Computed values

- cubic HfRuCoNi (space group F-43m): DFT-PBEsol cell volume per atom 14 Å3/atom
- trigonal Cd2Bi2Te5 (space group P-3m1): rev-vdW-DF2 cell volume per atom 34 Å3/atom
- Si3C5 (space group P-43m): PBE+D3 cell volume per atom 9 Å3/atom
- B2 TiCo, -2.25% [111] uniaxial strain: PET-OMat-S (machine-learned potential) cell volume per atom 13 Å3/atom
- monoclinic CrCoNi2B4 (space group Pm), -0.75% (001) biaxial strain: DFT-PBEsol cell volume per atom 8 Å3/atom
- HfAgTeSe (space group R3m), at 8 GPa: DFT-PBEsol cell volume per atom 21 Å3/atom
- trigonal AlNiCu (space group P3m1): SevenNet-0 (machine-learned potential) cell volume per atom 13 Å3/atom
- hexagonal TaMoS2Se2 (space group P-6m2), -1.2% (0001) biaxial strain: PBE+D3(BJ) cell volume per atom 19 Å3/atom
- Pb2AsTaO6 (space group Amm2), -1% uniaxial strain along [001]: PET-OMAD-S (machine-learned potential) cell volume per atom 14 Å3/atom
- NaCl-type CuCl: DFT-PBEsol cell volume per atom 16 Å3/atom [experimental value: CuCl (P63mc): volume 21.25 Å³/atom (diffraction)]
- hexagonal RbAg4In6 (space group P-6m2), under 4 GPa: DFT-PBEsol cell volume per atom 22 Å3/atom
- monoclinic ordered Cd0.75Hg0.25Te (space group Cm), +2% (100) biaxial strain: Stillinger-Weber (force field) cell volume per atom 35 Å3/atom